First-principles data

When W2PtAl3 (space group R-3m) is calculated with WC, the electronic density of states near the Fermi level (within about 0.4 eV) is 0.403 states/eV per atom.

We ran DFT-HSE06 on Au8CuIn2 (space group Immm) and found that its electronic density of states near the Fermi level (within about 0.4 eV) is 0.264 states/eV per atom.

We ran DFT-HSE06 on Li replacing Pt in L12 AgPt3 (Li doping level: 8.33%) and found that its electronic density of states near the Fermi level (within about 0.4 eV) is 0.580 states/eV per atom.

We ran TASK on Au substituting for Ni (site 1 of 3) in Cr3Ni5 (space group Cmmm) (1 in 20) and found that its electronic density of states near the Fermi level (within about 0.4 eV) is 1.000 states/eV per atom, its spin polarisation of the electronic states near the Fermi level is 43.35 %, its net spin magnetisation per cell is 42.68 μB and its largest local magnetic moment (spin contribution) is 3.278 μB.

We ran DFT-r2SCAN on Mg replacing Na (next to 8 Na) in cubic Li3Na5 (space group Im-3m, No. 229) (1 in every 20 substituted) and found that its electronic density of states near the Fermi level (within about 0.4 eV) is 0.487 states/eV per atom.

We ran DFT-r2SCAN on Cu replacing Ir in A15 IrNb3 (1 in every 8 substituted) and found that its electronic density of states near the Fermi level (within about 0.4 eV) is 0.738 states/eV per atom.

We ran DFT-r2SCAN on Ni replacing Rh in tetragonal PdRh2 (space group I4/mmm, No. 139) (1 in every 18 substituted) (remark: doubtful: the cells may be in different spin or electronic states, so their differences needn't come from the stated change) and found that its electronic density of states near the Fermi level (within about 0.4 eV) is 1.368 states/eV per atom.

We ran DFT-PBEsol on cubic Co4N (space group Pm-3m, No. 221) and found that its electronic density of states near the Fermi level (within about 0.4 eV) is 1.214 states/eV per atom, its spin polarisation of the electronic states near the Fermi level is -69.77 % and its largest local magnetic moment (spin contribution) is 1.920 μB. When Co4N (Pm-3m) is measured, the ordered moment is 1.43 μB (film, for Co, 300 K, XMCD).

We ran DFT-HSE06 on the neutral Pt vacancy in orthorhombic Mg2PdPt (space group Cmmm, No. 65) (32-atom supercell) and found that its electronic density of states near the Fermi level (within about 0.4 eV) is 0.221 states/eV per atom.

We ran DFT-HSE06 on orthorhombic O11Sr4Ti4 (space group Pmm2, No. 25) and found that its electronic density of states near the Fermi level (within about 0.4 eV) is 0.150 states/eV per atom, its spin polarisation of the electronic states near the Fermi level is 60.32 % and its largest local magnetic moment (spin contribution) is 0.286 μB.

We ran HISS on a neutral Al antisite on the Y site in orthorhombic Al3RhSc2Si2Y (space group Amm2, No. 38) (36-atom supercell) and found that its electronic density of states near the Fermi level (within about 0.4 eV) is 0.231 states/eV per atom.

When the neutral Si vacancy (next to 1 Ge, 3 Hf, 4 Si and 2 Ti) in monoclinic GeHf2Si7Ti2 (space group C2, No. 5) (24-atom supercell) is calculated with DFT-PBEsol, the electronic density of states near the Fermi level (within about 0.4 eV) is 0.466 states/eV per atom.

When TiTaCr (space group Imma) is calculated with DFT-HSE06, the electronic density of states near the Fermi level (within about 0.4 eV) is 0.625 states/eV per atom.

We ran MS1 on B2 MnNi (space group Pm-3m, No. 221) and found that its electronic density of states near the Fermi level (within about 0.4 eV) is 0.468 states/eV per atom, its spin polarisation of the electronic states near the Fermi level is -32.12 % and its largest local magnetic moment (spin contribution) is 3.829 μB.

We ran DFT (LDA) on O replacing N (site 3 of 3) in rhombohedral CrN5Ti4 (space group R-3m, No. 166) (O doping level: 20%) and found that its electronic density of states near the Fermi level (within about 0.4 eV) is 0.539 states/eV per atom, its spin polarisation of the electronic states near the Fermi level is 15.44 %, its net spin magnetisation per cell is 2.547 μB and its largest local magnetic moment (spin contribution) is 2.333 μB.

When a neutral Hf vacancy in HfTi5C3N3 (space group P4mm) (48-atom cell) is calculated with DFT-r2SCAN, the electronic density of states near the Fermi level (within about 0.4 eV) is 0.263 states/eV per atom.